Computed values

r2SCAN predicts that rubidium copper fluoride (RbCu2F5) [C2/c] has a volume per atom of 15 Å³/atom. In the lab, AgGaSe2 (I-42d) shows a volume of 24.26 Å³/atom (diffraction). r2SCAN+rVV10 gives chalcopyrite silver gallium selenide [I-42d] a volume per atom of 24 Å³/atom. r2SCAN+U predicts that CoTiAs2O6 [P-31c] has a volume per atom of 14 Å³/atom. r2SCAN predicts that lithium titanium ruthenium antimonide (LiTiRuSb) [F-43m] has a volume per atom of 15 Å³/atom. r2SCAN+U+rVV10 gives RbBaMoSCl4 [C2/m] a volume per atom of 27 Å³/atom. r2SCAN+rVV10 gives indium thorium telluride (InTh2Te6) [Immm] a volume per atom of 35 Å³/atom. PBE predicts that scandium arsenate (ScAsO4) [P2/c] has a volume per atom of 11 Å³/atom. PBE predicts that double perovskite YNMO has a volume per atom of 11 Å³/atom.